DFT results

With PBEsol, we obtain for Tl2MnSnTe4 (space group I-42m) (+1% biaxial strain in the (001) plane) a cell volume per atom of 30.5 Å³/atom. Measurements on unstrained Tl2MnSnTe4 (I-42m) find a volume of 31.72 Å³/atom (175 K, diffraction). Calculations on SrBa$_{3}$Po$_{4}$ (space group Pm$\bar{3}$m, cubic) with LAK yield a ΔH$_{f}$ of -1.66 eV atom⁻¹. Calculations on Mn3Co2PtNi2 (space group Fmm2) with r2SCAN (remark: doubtful: it relaxed to a cell whose proportions differ from the given one's by over 8%) yield a cell volume per atom of 12.6 Å³/atom. With rVV10, we obtain for MoTa$_{2}$Se$_{4}$Te$_{2}$ (space group P3m1, trigonal) (+1.5% biaxial strain in the (0001) plane) a cell volume per atom of 25.3 Å³/atom.